Calculated properties

At the HSE06 level, B<sub>6</sub>NP<sub>5</sub> (Pmm2) ((001) biaxial strain, ε<sub>∥</sub> = +3%, ε<sub>⊥</sub> = 0) shows a calculated lowest direct band-gap energy E<sub>dir</sub> of 1.702 eV, a median of the energy distribution of optical transitions of 7.308 eV, a strain-induced change in total energy of 26.34 meV/atom and an average in-plane stress (σ<sub>xx</sub> + σ<sub>yy</sub>)/2 (tensile > 0) of 12.75 GPa. At the r2SCANh+SOC level, cubic antiperovskite Ba<sub>3</sub>SnO ((001) biaxial strain, ε<sub>∥</sub> = +3%, ε<sub>⊥</sub> = 0) shows a calculated lowest direct band-gap energy E<sub>dir</sub> of 0.346 eV, a strain-induced change in total energy of 17.93 meV/atom and an average in-plane stress (σ<sub>xx</sub> + σ<sub>yy</sub>)/2 (tensile > 0) of 2.625 GPa. At the HSE06+D3(BJ) level, AlGaPbBr<sub>6</sub> (aluminum gallium lead bromide) (R3) (+0.5% axial strain in the [11-20] direction) shows a calculated lowest direct band-gap energy E<sub>dir</sub> of 3.615 eV. According to r2SCAN, sodium silver aluminum chloride (NaAg2AlCl6) (R3, No. 146) (under biaxial strain of +1.6% in the (10-10) plane) has a calculated lowest direct band-gap energy E<sub>dir</sub> of 3.334 eV. At the HSE06 level, Sn3Pb3Se5Te (P3m1) shows a calculated lowest direct band-gap energy E<sub>dir</sub> of 0.326 eV. At the r2SCAN+rVV10 level, PbLa<sub>2</sub>ZrO<sub>6</sub> (lead lanthanum zirconium oxide) (R32) shows a calculated lowest direct band-gap energy E<sub>dir</sub> of 2.018 eV. At the DD-RSH-CAM level, r-BN (R3m) (+3% shear strain between [1-100] and [11-20]) shows a calculated lowest direct band-gap energy E<sub>dir</sub> of 7.498 eV. As measured, BN (hexagonal (layered), P63/mmc) has a smallest direct gap of 6.42 eV (film, 300 K, photocurrent excitation spectroscopy). According to HSE06, In<sub>2</sub>GeF<sub>4</sub> (I4/mmm) has a calculated lowest direct band-gap energy E<sub>dir</sub> of 2.500 eV and a median of the energy distribution of optical transitions of 4.412 eV. According to HSE06, Ca<sub>4</sub>SbBr<sub>5</sub> (C2/m) has a calculated lowest direct band-gap energy E<sub>dir</sub> of 2.193 eV and a hole effective mass (harmonic mean over directions) of 0.561 m_e. At the M06-HF level, MgSc<sub>2</sub>SiO<sub>6</sub> (P-6m2) shows a calculated lowest direct band-gap energy E<sub>dir</sub> of 9.939 eV. At the HSE06@PBE level, Ga2Al4P3As3 (Pm) (-1.5% biaxial strain in the (001) plane) shows a calculated lowest direct band-gap energy E<sub>dir</sub> of 1.925 eV. At the M06-SX level, Na2CO3 (P63/mmc) (-0.5% biaxial strain in the (0001) plane) shows a calculated lowest direct band-gap energy E<sub>dir</sub> of 5.293 eV. According to DD-r2SCANH, C4HN5 (P21/c) (at 4 GPa) has a calculated lowest direct band-gap energy E<sub>dir</sub> of 6.234 eV. At the RS-DDH level, GeS<sub>2</sub> (I-42d) (+1.5% axial strain in the [001] direction) shows a calculated lowest direct band-gap energy E<sub>dir</sub> of 4.167 eV. At the r2SCAN-L level, ordered Bi<sub>2</sub>S<sub>0.5</sub>Te<sub>2.5</sub> (Cm) shows a calculated lowest direct band-gap energy E<sub>dir</sub> of 0.701 eV. At the GW (G0W0 from PBE) level, TiSi3O8 (P2/m) (+1.5% biaxial strain in the (001) plane) shows a calculated lowest direct band-gap energy E<sub>dir</sub> of 3.327 eV. At the MVS level, CF<sub>2</sub>O<sub>3</sub>S<sub>2</sub> (P3<sub>1</sub>21) shows a calculated lowest direct band-gap energy E<sub>dir</sub> of 3.199 eV. According to HSE06@PBE, a sheet of GeSb2Te4 (-1% uniaxial strain along a shortest lattice vector) has a calculated lowest direct band-gap energy E<sub>dir</sub> of 0.775 eV. According to HSE06, KSbF<sub>4</sub> (C2) has a calculated lowest direct band-gap energy E<sub>dir</sub> of 5.760 eV. At the B3LYP level, Zr<sub>2</sub>PtNiSi<sub>2</sub> (zirconium platinum nickel silicide) (R3m) shows a calculated lowest direct band-gap energy E<sub>dir</sub> of 2.201 eV. According to HSE06, AgPbOBr (P4/nmm) (pressure: 2 GPa) has a calculated lowest direct band-gap energy E<sub>dir</sub> of 1.330 eV. At the HSE06 level, ordered Hg<sub>0.25</sub>Cd<sub>0.75</sub>Se<sub>0.75</sub>Te<sub>0.25</sub> (P3m1) shows a calculated lowest direct band-gap energy E<sub>dir</sub> of 0.474 eV. According to B3PW91, Ca<sub>2</sub>BiSbO<sub>6</sub> (R-3) has a calculated lowest direct band-gap energy E<sub>dir</sub> of 4.584 eV and a median of the energy distribution of optical transitions of 8.840 eV. According to r2SCAN+SOC, C<sub>4</sub>H<sub>6</sub>O<sub>4</sub> (P2<sub>1</sub>/c) has a calculated lowest direct band-gap energy E<sub>dir</sub> of 3.832 eV.